Simulation summary

Q: What does PBE give for β-diplatinum silicide?
A: The compression modulus is 202 GPa.

Task: estimate the r2SCAN result for Mo3B (Cmcm).
Answer: compression modulus 291 GPa

Task: estimate the r²SCAN+rVV10 result for VSbO4 (P21/m).
Answer: compression modulus 28 GPa

Task: estimate the r2SCAN result for PbNi2Lu2 (Immm).
Answer: compression modulus 96 GPa

Q: What does r²SCAN+rVV10 give for Ag8Ge (I4/mmm)?
A: The compression modulus is 109 GPa.

Q: What does r²SCAN+rVV10 give for zinc-blende cuprous chloride (F-43m)?
A: The compression modulus is 61 GPa.
Experimentally, it has a bulk modulus of 39.3 GPa (sphalerite).

Task: estimate the r2SCAN result for HgLu2S4 (Fd-3m).
Answer: compression modulus 70 GPa

Task: estimate the PBE result for Ga3AgPd6 (C2/m) (spin polarization neglected).
Answer: compression modulus 138 GPa

Q: What does r2SCAN give for NaBC5 (Pm)?
A: The compression modulus is 121 GPa.

Q: What does r2SCAN give for GaCu3Sr2 (P6/mmm)?
A: The compression modulus is 49 GPa.

Q: What does r2SCAN give for lutetium monogermanide (Pnma)?
A: The compression modulus is 92 GPa.

Task: estimate the r2SCAN result for GaNi2Gd2 (Immm).
Answer: compression modulus 92 GPa

Q: What does r2SCAN give for Sn2CuYLi4 (R3m)?
A: The compression modulus is 51 GPa.

Q: What does r²SCAN+rVV10 give for potassium hexafluoroarsenate(V) (R-3)?
A: The compression modulus is 27 GPa.

Q: What does PBE give for Fe4Sb3S5 (P1)?
A: The compression modulus is 120 GPa.

Task: estimate the r2SCAN result for MoGeSi (Pnma).
Answer: compression modulus 188 GPa

Q: What does r2SCAN give for Zn3OsLi2 (P-3m1)?
A: The compression modulus is 94 GPa.

Task: estimate the r2SCAN result for GdRbTe4 (P4/nbm).
Answer: compression modulus 28 GPa

Task: estimate the r2SCAN result for Cu2ZrP2 (P-3m1).
Answer: compression modulus 138 GPa

Q: What does r2SCAN give for dolomite calcium magnesium dicarbonate (R-3)?
A: The compression modulus is 99 GPa.
Measurements on it find a bulk modulus of 94 GPa (dolomite).

Q: What does r2SCAN give for Eu2AsI (R-3m)?
A: The compression modulus is 30 GPa.

Task: estimate the r2SCAN result for Os2Si (Fm-3m).
Answer: compression modulus 284 GPa

Q: What does r2SCAN give for MnYSi (P4/nmm)?
A: The compression modulus is 86 GPa.

Q: What does PBE give for Be2NiTm (R-3m)?
A: The compression modulus is 104 GPa.

Q: What does r2SCAN give for TiCrB (P-62m) (no spin)?
A: The compression modulus is 230 GPa.

Task: estimate the r2SCAN result for CuV3Ta2 (P6_3/mmc).
Answer: compression modulus 206 GPa

Q: What does PBE give for LaPt2Si2 (P4/nmm) (no spin)?
A: The compression modulus is 142 GPa.

Q: What does PBE give for ε-iron monosilicide?
A: The compression modulus is 218 GPa.
In the lab, it shows a bulk modulus of 176 GPa (B20, single crystal, single-crystal X-ray diffraction).

Q: What does r2SCAN give for Be2Ni (I4/mmm)?
A: The compression modulus is 167 GPa.

Task: estimate the r²SCAN+rVV10 result for Ga2AuLa (Cmcm).
Answer: compression modulus 88 GPa

Task: estimate the r²SCAN+U result for PaLuCeO6 (Cmcm).
Answer: compression modulus 208 GPa

Task: estimate the r2SCAN result for ScLiGe (P-62m).
Answer: compression modulus 70 GPa